{"compound": "SrBrF5", "space_group": "P2_1/m, no. 11", "method": "PBE0", "mean atomic volume [Å3/atom]": 19.6}
{"compound": "Pb3W2O9", "space_group": "R-3m, no. 166", "method": "r2SCANh", "mean atomic volume [Å3/atom]": 13.1}
{"compound": "In2MoO6", "space_group": "P321, no. 150", "method": "Meep, on r2SCAN with the gap of HSE06", "wire-grid polarizer extinction ratio at 248 nm [dB]": 28.5, "WGP transmittance at 248 nm [%]": 44}
{"compound": "FeIr5(151) slab", "space_group": "Cmmm, no. 65", "method": "DFT (r2SCAN)", "γ_surf [J m-2]": 2.74}
{"compound": "TlDyI3Br", "space_group": "Pc", "method": "r2SCAN+rVV10", "shear modulus [GPa]": 5.3, "E [GPa]": 14.4}
{"compound": "CdTe2", "space_group": "Pbca, no. 61", "system": "temperature: 600, bands: hse06, carriers: holes, doping: 19", "method": "phonons at Γ and the response to a field (r2SCAN+rVV10)", "zero-frequency dielectric constant ε(0) given to AMSET": 20.4, "effective phonon energy for polar optical scattering [meV]": 14}
{"compound": "Mg2SeS", "space_group": "P-4m2", "method": "DFT (r2SCAN)", "shear modulus [GPa]": 19, "E [GPa]": 52}
{"compound": "ZnCo3S4", "space_group": "I-42m, no. 121", "method": "DFT (r2SCAN)", "bulk modulus [GPa]": 74}
{"compound": "PdS2", "space_group": "R-3m", "method": "r2SCAN+rVV10", "shear modulus [GPa]": 20, "E [GPa]": 53}
{"compound": "InTaO3(100) slab", "space_group": "Fd-3m, no. 227", "method": "DFT (r2SCAN)", "ionization energy [eV]": 4.83}
{"compound": "potassium fluoride", "space_group": "P6_3/mmc, no. 194", "method": "DFT (r2SCAN)", "mean atomic volume [Å3/atom]": 18.7, "experimental value": "KF (Fm-3m): volume = 19.11 Å³/atom (diffraction)"}
{"compound": "Be2NiO3", "space_group": "P4_2/mmc, no. 131", "method": "a fit to the RPA's screening (on r2SCAN's bands)", "screening parameter [Å⁻¹]": 1.49}